First-principles data

According to LDA, CsTlBrF<sub>2</sub> (#44) (+2% uniaxial strain parallel to [001]) has a theoretical smallest direct gap of 2.416 eV.
At the optB86b-vdW level, tetragonal Rb<sub>2</sub>KScF<sub>6</sub> shows a theoretical band gap of 6.76 eV.
At the GGA-PBEsol level, Fe<sub>2</sub>CoPd (#65) (-1% (010) biaxial strain) (remark: doubtful) shows an energy relative to the unstrained cell of 0.837 meV/atom.
At the GW (G₀W₀@PBE) level, BiSbS3 (R3m) shows a theoretical smallest direct gap of 0.884 eV.
At the RPBE level, Ba<sub>2</sub>Ni<sub>2</sub>OS<sub>2</sub>F<sub>2</sub> (#139) (remark: doubtful: it includes the strain energy of another functional's geometry) shows a formation energy of -1.95 eV/atom.
According to EAM (force field), CoAu<sub>2</sub>Cu (#12) (shear strain of +2.25% between the [100] and [010] directions) has an energy relative to the unstrained cell of 0.717 meV/atom and a shear stress of 0.710 GPa.
According to PBE+D3(BJ), In8TeSSe6 (No. 8) (-0.8% (100) biaxial strain) has an electron effective mass of 0.08 m_e.
At the rVV10 level, LuSnPBr (R3m) (+0.75% uniaxial strain along [0001]) shows a theoretical band gap of 0.00 eV.
According to GGA-PBEsol, YAg<sub>2</sub>P<sub>2</sub> (#139) (with the lattice vectors of YNi<sub>2</sub>P<sub>2</sub>) has a density of states within about 0.2 eV of the Fermi level of 0.349 states/eV per atom.
At the HSE level, CuAu-ordered Ga<sub>2</sub>SbAs shows a theoretical band gap of 0.39 eV. When GaAs0.5Sb0.5 (alloy, F-43m) is measured, the band gap is 0.81 eV.
According to GGA-PBEsol, Sc3NbN4 (Pm-3m) has a lowest optical phonon at the zone centre (negative if imaginary) of 228.3 cm⁻¹.
At the PET-OMAD-S (machine-learned potential) level, Y<sub>2</sub>Sc<sub>2</sub>GaN<sub>5</sub> (#160) (remark: without LO-TO splitting) shows a highest zone-center phonon of 629 cm-1.
At the HSE06@PBE level, a sheet of BiInSTe2 (remark: doubtful) shows an electron affinity of 4.77 eV.
At the r²SCAN level, Al<sub>2</sub>Cu (#139) (under 3 GPa pressure) shows a density of states within about 0.2 eV of the Fermi level of 0.350 states/eV per atom.
According to GGA-PBEsol, HfNbTi2Si4 (Pmmm) (at 2.5 GPa) has a density of states within about 0.2 eV of the Fermi level of 0.551 states/eV per atom.
At the GGA-PBE level, RbCaBr<sub>2</sub>I (#51) (remark: doubtful) shows a hole mass (harmonic mean over directions) of 1.078 m_e.
At the GGA-PBEsol level, Hf<sub>2</sub>N (#136) (with the lattice vectors of Ti<sub>2</sub>N) (remark: doubtful: the average over energy may be far from the value at the Fermi level itself, and can even change the other way) shows a density of states within about 0.2 eV of the Fermi level of 0.446 states/eV per atom.
At the MS2 level, Y<sub>2</sub>Ni<sub>3</sub>PCl (#160) (remark: doubtful: it includes the strain energy of another functional's geometry) shows a formation energy of -0.56 eV/atom.
At the r²SCAN level, delafossite PdCoO2 (R-3m) shows a theoretical band gap of 0.00 eV. Experiment gives PdCoO2 (R-3m) a band gap of 0 eV (a metal, no gap).
According to LDA, MgCdZn<sub>8</sub>Se<sub>10</sub> (#156) (+3% (10-10) biaxial strain, out-of-plane dimension fixed) has a theoretical smallest direct gap of 0.450 eV.
According to MACE-MPA-0 (machine-learned potential), KScHf<sub>2</sub>O<sub>6</sub> (#25) (remark: without LO-TO splitting) has a highest zone-center phonon of 764 cm-1.
At the r²SCAN level, γ′-Ni<sub>3</sub>Al (under 8 GPa pressure) shows a magnetic moment of 0.22 μB/atom. As measured, Ni3Al (Pm-3m) at ambient pressure has a saturation moment per atom of 0.0563 μB (magnetization measurement).
According to GGA-PBEsol, NaLiMn4S8 (F-43m) (+0.5% biaxial strain in the (110) plane) has a volume of 17.4 Å³/atom.
At the MACE-MPA-0 (machine-learned potential) level, SnBi<sub>2</sub>Te<sub>4</sub> (#119) (-1% uniaxial strain parallel to [001]) shows a volume of 35.4 Å³/atom.